At the r2SCAN level, fluorite-type lutetium dihydride [Fm-3m] ((001) plane strained biaxially by -3%) shows a calculated electronic band gap of 0.0 eV. In the lab, unstrained LuH2 (cubic fluorite, Fm-3m) shows a band gap of 0 eV (metallic, no gap).
According to r2SCAN, cubic LaLuAl2O6 [Fm-3m] (at the lattice parameters of LaBiAl2O6) has a calculated electronic band gap of 3.7 eV.
According to LDA, MnGe3S2Se2 [Imm2] (+3% biaxial strain in the (001) plane, other dimensions held) has a calculated electronic band gap of 0.0 eV.
According to PBE0@PBE, monoclinic Sn3Ge2SiN8 [Pm] has a calculated electronic band gap of 3.0 eV.
According to r2SCAN, monoclinic ordered Sn0.2Ge0.4Si0.4 [Cm] ((001) plane strained biaxially by +1%) has a calculated electronic band gap of 0.5 eV.
At the AM05 level, cubic Rb3Bi (remark: doubtful: the gap is so narrow that the bands may be crossed or inverted) shows a calculated electronic band gap of 0.1 eV.
At the r2SCAN+rVV10 level, tetragonal HgZn2PBi [P4mm] shows a calculated electronic band gap of 0.0 eV.
At the rVV10 level, WMoSi4 [Cmme] (+2% biaxial strain in the (010) plane, other dimensions held) shows a calculated electronic band gap of 0.0 eV.
At the HSE06 level, Te3MoO12 [P4/m] shows a calculated electronic band gap of 2.4 eV.
At the PBE level, orthorhombic W4Ag3 [Fmm2] (-4.5% [001] uniaxial strain) shows a calculated electronic band gap of 0.0 eV.
According to PBEsol+SOC, cubic elemental tin (Sn) [Fm-3m] has a calculated electronic band gap of 0.0 eV. In experiments on Sn (α), the band gap is 0.0 eV (0 K, direct).
According to PBEsol, tetragonal CdSnS2 [I4/mcm] has a calculated electronic band gap of 0.0 eV.
At the PBE level, monoclinic CdGe2SiS5 [Cm] shows a calculated electronic band gap of 0.2 eV.
According to PBEsol, monoclinic ordered Sn0.25Si0.75O2 [P2/m] has a calculated electronic band gap of 2.6 eV.
At the HSE06@PBE level, trigonal ordered CaCl1.5Br0.5 [P3m1] shows a calculated electronic band gap of 6.5 eV.
According to r2SCAN, orthorhombic HfTa2MoC4 [Pmm2] has a calculated electronic band gap of 0.0 eV.
At the GW (G₀W₀@PBE) level, zincblende zinc monoselenide [F-43m] (-2% [111] uniaxial strain) shows a calculated electronic band gap of 2.3 eV. When unstrained ZnSe (F-43m) is measured, the band gap is 2.58 eV (298 K).
At the PBEsol level, cubic trimagnesium diphosphide (Mg3P2) [Pn-3m] shows a calculated electronic band gap of 1.0 eV. Measurements on Mg3P2 (Ia-3) find a band gap of 1.6 eV (approximate value).
At the HSE06 level, a 2D sheet of HfPtSSe3 shows a calculated electronic band gap of 1.3 eV.
According to r2SCAN+rVV10, hexagonal ordered In0.5Ga0.5N [P-6m2] has a calculated electronic band gap of 0.2 eV. In experiments on In0.5Ga0.5N (alloy, wurtzite, P63mc), the band gap is 1.75 eV (film, 295 K, optical absorption).
At the PBEsol level, orthorhombic SrCaGe [Pnma] shows a calculated electronic band gap of 0.4 eV.
According to HSE06, orthorhombic Pb3HfTi2O9 [Cmmm] has a calculated electronic band gap of 3.3 eV.
At the PBE0+D3(BJ)-ATM level, tetragonal tin(IV) oxide (SnO2) [I41/amd] (at the lattice parameters of TiO2) shows a calculated electronic band gap of 6.0 eV. When unstrained SnO2 (phase not stated) is measured, the band gap is 3.5 eV (before swift heavy ion irradiation).
According to PBEsol, orthorhombic Pt10Zn3Sn3 [Amm2] ((100) plane strained biaxially by -1.2%) has a calculated electronic band gap of 0.0 eV.